First-principles data

At the r2SCAN+rVV10 level, La6Si2AsI3 in C2/m shows a volume of 32.6 Å³/atom.
According to r2SCAN, BaCoPdSb2 in P4/nmm has a volume of 24.1 Å³/atom.
According to r2SCAN+U+rVV10, tetragonal NaMnInCl6 in P42nm, no. 102 has a volume of 24.0 Å³/atom.
At the r2SCAN level, rhombohedral ZnGa2Al4 in R-3m, no. 166 shows a volume of 16.0 Å³/atom.
According to r2SCAN+U, monoclinic Li3Fe3CrO8 in C2/m, no. 12 has a volume of 9.7 Å³/atom.
At the r2SCAN+U+rVV10 level, trigonal Ti3SCl7 in P3, no. 143 shows a volume of 22.9 Å³/atom.
At the r2SCAN level, tetragonal Sr2Eu2SnF10 in I4/mmm, no. 139 shows a volume of 16.3 Å³/atom.
When FeC6O3SCl2 (P-1) is measured, the volume is 17.24 Å³/atom (150 K, diffraction). At the r2SCAN+rVV10 level, FeC6O3SCl2 in P-1 shows a volume of 16.6 Å³/atom.
At the r2SCAN level, orthorhombic Sr2CuGa3 in Fmmm, no. 69 shows a volume of 24.7 Å³/atom.
At the r2SCAN+rVV10 level, BaHgPaCl6 in P-31c shows a volume of 37.2 Å³/atom.
According to r2SCAN+rVV10, monoclinic Na2Pa2USe6 in C2/m, no. 12 has a volume of 27.8 Å³/atom.
According to r2SCAN+rVV10, beta-Nb3Cl8 in R-3m, no. 166 has a volume of 22.0 Å³/atom.